Volume: calculated and measured

Li2CN2 (I4/mmm): calculated: hybrid DFT (HSE06) 11.66 Å³/atom; DFT (PBEsol) 11.63 Å³/atom; optB86b-vdW 11.71 Å³/atom; DFT (r2SCAN) 11.64 Å³/atom; DFT (PBE) 11.97 Å³/atom | experiment: 11.78 Å³/atom (diffraction)
Rb2KFeF6 (Fm-3m): calculated: DFT (PBE) 18.43 Å³/atom; PBE0 17.87 Å³/atom; DFT (PBEsol) 17.35 Å³/atom; DFT (r2SCAN) 17.42 Å³/atom; MACE-MPA-0+D3(BJ) (machine-learned potential) 17.91 Å³/atom | experiment: 17.44 Å³/atom (293 K, diffraction)
C2H4CuN8O2 (P-1): calculated: r2SCAN+rVV10 9.41 Å³/atom | experiment: 9.86 Å³/atom (173 K, diffraction)
bradaczekite (NaCu4(AsO4)3): calculated: DFT (r2SCAN) 12.09 Å³/atom; r2SCAN+U 12.06 Å³/atom | experiment: 12.02 Å³/atom (diffraction)
SrV2O6 (Pnma): calculated: r2SCAN+U 12.49 Å³/atom; r2SCAN+rVV10 12.25 Å³/atom; hybrid DFT (HSE06) 12.64 Å³/atom; DFT (r2SCAN) 12.48 Å³/atom | experiment: 12.49 Å³/atom (diffraction)
Pr6Fe13Pb (I4/mcm): calculated: DFT (r2SCAN) 19.93 Å³/atom | experiment: 19.35 Å³/atom (diffraction)
N2H9InP2O8 (Fdd2): calculated: DFT (r2SCAN) 8.94 Å³/atom | experiment: 8.87 Å³/atom (295 K, diffraction)
B18H16S2 (P21/c): calculated: DFT (r2SCAN) 11.33 Å³/atom; r2SCAN+rVV10 10.19 Å³/atom | experiment: 10.87 Å³/atom (diffraction)
Ti3Pt5 (Ibam): calculated: DFT (r2SCAN) 15.38 Å³/atom; DFT (PBE) 15.66 Å³/atom | experiment: 15.21 Å³/atom (diffraction)
C14H18Cl2N6O6Pd (P-1): calculated: r2SCAN+rVV10 10.1 Å³/atom | experiment: 10.84 Å³/atom (233 K, diffraction)
LiNd2IrO6 (P21/c): calculated: DFT (r2SCAN) 12.04 Å³/atom; DFT (PBE) 12.35 Å³/atom | experiment: 12.01 Å³/atom (diffraction)
C4H8ClCuOS (P21/c): calculated: r2SCAN+rVV10 9.91 Å³/atom | experiment: 10.68 Å³/atom (293 K, diffraction)
Al3Te3I (Pnma): calculated: r2SCAN+rVV10 32.97 Å³/atom | experiment: 32.67 Å³/atom (diffraction)
C4H7N8NaO3 (P-1): calculated: r2SCAN+rVV10 9.38 Å³/atom | experiment: 10.25 Å³/atom (298 K, diffraction)
KLaS2 (R-3m): calculated: hybrid DFT (HSE06) 29.16 Å³/atom; DFT (PBEsol) 28.17 Å³/atom; revTPSS 29.24 Å³/atom; DFT (PBE) 29.46 Å³/atom; DFT-LDA 27.06 Å³/atom | experiment: 28.79 Å³/atom (300 K, diffraction)
Cr2ReO6 (P42/mnm): calculated: DFT (PBE) 10.29 Å³/atom; DFT (r2SCAN) 10.21 Å³/atom; DFT (PBEsol) 10.05 Å³/atom; PBE+U 10.8 Å³/atom; r2SCAN+U 10.27 Å³/atom | experiment: 10.22 Å³/atom (diffraction)